gallium monosulfide, two-dimensional (2D) nanosheet / r²SCAN / ionization potential 6.5 eV
orthorhombic magnesium silicon nitride, (100) slab, t_film = 7.9 Å / PBEsol / mean distance to the nearest neighbour 1.766 Å / distance between the film's outermost nuclei 6.346 Å / shortest distance between two atoms 1.647 Å
Co₂MoTa in Pmmm, No. 47 / SevenNet-0 (machine-learned potential) / volume 14 Å³ per atom
CdCuS₂ in P3m1, No. 156, (112̄0) slab, t_film = 7.6 Å / PBE / work function 5.7 eV
AlCuNi in F4̄3m, No. 216, (110) slab, t_film = 7.9 Å / PET-OMat-S (machine-learned potential) / surface energy 1.3 J/m²
indium monobismuthide in P4/nmm, No. 129, (100) slab, t_film = 12.4 Å / WC (remark: doubtful) / density of states within about 0.2 eV of the Fermi level 0.573 states/eV per atom
BiMg₁₄Si in Amm2, No. 38 / PBE / lattice constant a 10.22 Å / lattice constant b 6.487 Å / lattice constant c 10.97 Å
GeO₄Sn in I4₁/a, No. 88, (001) slab, t_film = 10.9 Å / PBE / surface energy 0.4 J/m²
Ge₇Si₅ in C2, No. 5, gallium dopant on a silicon site (GaSi) (next to 2 Ge and 2 Si), with 6.67% gallium / r²SCAN / lattice constant a 12.47 Å / lattice constant b 5.564 Å / lattice constant c 7.894 Å / mean distance from the doped site to its 4 nearest neighbours 2.409 Å / change in volume per atom 0.392 %
A15 GeV₃ in Pm3̄n, No. 223 / PBEsol / lattice constant a 4.706 Å [experimental value: a = 4.768 Å (diffraction)]
matlockite (ClFPb) / PBE / lattice constant a 4.143 Å / lattice constant c 7.369 Å [experimental value: a = 4.106, c = 7.23 Å (matlockite, 299 K, X-ray diffraction)]
Al₆Cu₅Ir in Pmmm, No. 47, iron dopant on a copper site (FeCu) (next to 8 Al, 5 Cu and 1 Ir), site fraction 1/10 / SevenNet-0 (machine-learned potential) (remark: doubtful: it relaxed to a cell whose proportions differ from the given one's by over 8%) / substitution energy -0.6 eV
Hg₃In in Pmmn, No. 59 / PET-OMAD-S (machine-learned potential) (remark: without LO-TO splitting) / top optical phonon 89 cm⁻¹
Mo3WS8 in Imm2, neutral S vacancy (site 2 of 4), 24-atom cell / r2SCAN+D3(BJ) / mean outward shift of the defect site's first shell of neighbours -0.025 Å / largest shift of a host atom 0.037 Å
rutile magnesium difluoride in P4₂/mnm, No. 136, gold dopant on a magnesium site (AuMg), site fraction 1/8 / PBE+D3(BJ) / net spin moment of the cell 1 μB / largest spin moment on one atom 0.667 μB
Mo₃S₂Se₃Te₃W in Pm, No. 6 / rev-vdW-DF2 / mean electron mass 0.63 electron masses